[r²SCAN] Sr2Cu3Zn in Fmmm: volume = 23 Å³/atom
[r²SCAN] La3Co2Sn7 in Cmmm, no. 65: interband ε2 (3 eV) = 16, interband ε2 (5 eV) = 9.1
[r²SCAN] PuCoSbH in P3m1, no. 156: electron density of states mass = 11 m_e, effective density of conduction states at 300 K = 8.9e+20 per cm³, distance to the next conduction band of its spin = 0.00 eV, hole mass = 2.3 m_e, hole density of states mass = 4.3 m_e, effective density of valence states at 300 K = 2.2e+20 per cm³
[r²SCAN+rVV10] La8Ge3PTe4 in R-3m: reflectance (450 nm) = 34 %, reflectance (550 nm) = 31 %, reflectance (633 nm) = 29 %, reflectance (650 nm) = 30 %
[r²SCAN] GdYV2O8 in I-4m2, no. 119: other spins edge below the valence band top = 0.01 eV, other spins edge above the conduction band bottom = 0.06 eV
[r²SCAN] Cu2O in Imma, no. 74: shear modulus = 18.8 GPa, Young's modulus = 51.0 GPa, Poisson ratio = 0.35, density = 6.07 g/cm³, hydrostatic bulk modulus = 35.9 GPa, universal anisotropy index = 13; vs experimental value: Cu2O (Cu2O type, Pn-3m): shear modulus 10.35 GPa (Hill average from single-crystal elastic constants, ultrasonic pulse), Poisson's ratio 0.455 (Hill average from single-crystal elastic constants, ultrasonic pulse); Cu2O (Pn-3m): Young's modulus 30.12 GPa, bulk modulus 111.96 GPa (298 K, adiabatic); Cu2O (cubic, Pn-3m): density 6 g/cm³
[r²SCAN+rVV10] BaCaHgCl6 in P-31c, no. 163: energy of formation = -2.2 eV/atom
[r²SCAN] AgAu4Zn7 in P-1, no. 2: states at the Fermi level per eV per atom of its element (Ag 4d) = 0.030, states at the Fermi level per eV per atom of its element (Au 5d) = 0.048, states at the Fermi level per eV per atom of its element (Zn 3d) = 0.004
[r²SCAN+rVV10] RbBiTeSe in R3m: volume = 35 Å³/atom
[r²SCAN] Sc2Se2S in C2/m: energy above hull = 8 meV/atom, cohesive energy = 5.25 eV/atom, density = 4.01 g/cm³
[r²SCAN+rVV10] C28H14F10N4 in P-1: mean Bader charge (C) = 0.32 e, mean Bader charge (H) = 0.08 e, mean Bader charge (N) = -0.81 e, mean Bader charge (F) = -0.67 e
[r²SCAN] CsBePO4 in Pnma, no. 62: field gradient Vzz (Cs) = 3.08 ×10²¹ V/m², field gradient's asymmetry (Cs) = 0.68, quadrupole coupling size (Cs) = 0.255 MHz, highest NQR line (Cs) = 0.052 MHz, field gradient Vzz (Be) = -0.094 ×10²¹ V/m², field gradient's asymmetry (Be) = 0.38